First-principles data

rocksalt LiCl (space group Fm-3m) | WC | cell volume per atom 16.3 A^3/atom [expt.: volume = 17.00 Å³/atom (diffraction)]
CaBi2 (space group Cmcm) | MACE-MPA-0 (machine-learned potential) | cell volume per atom 32.0 A^3/atom [expt.: volume = 30.82 Å³/atom (diffraction)]
ordered Ru2ZnSn0.5Ge0.5 (space group P4/mmm), 3 + 3 superlattice | optB88-vdW | cell volume per atom 14.9 A^3/atom
ordered Zr0.5Ti0.5NbSi2 (space group Pmmm), 1 + 1 superlattice | PBE | cell volume per atom 16.1 A^3/atom
Zr2CN (space group P-3m1), 1 + 1 superlattice | PBEsol | cell volume per atom 12.3 A^3/atom
NaBiTeSe (space group P3m1), 3 + 3 superlattice | PBE | cell volume per atom 36.7 A^3/atom
ordered Mo0.5W0.5GeSi (space group P4mm), 2 + 2 superlattice | SevenNet-l3i5 (machine-learned potential) | cell volume per atom 14.5 A^3/atom
AlInGa2N2As2 (space group Pc), 2 + 2 superlattice | PBE | cell volume per atom 18.0 A^3/atom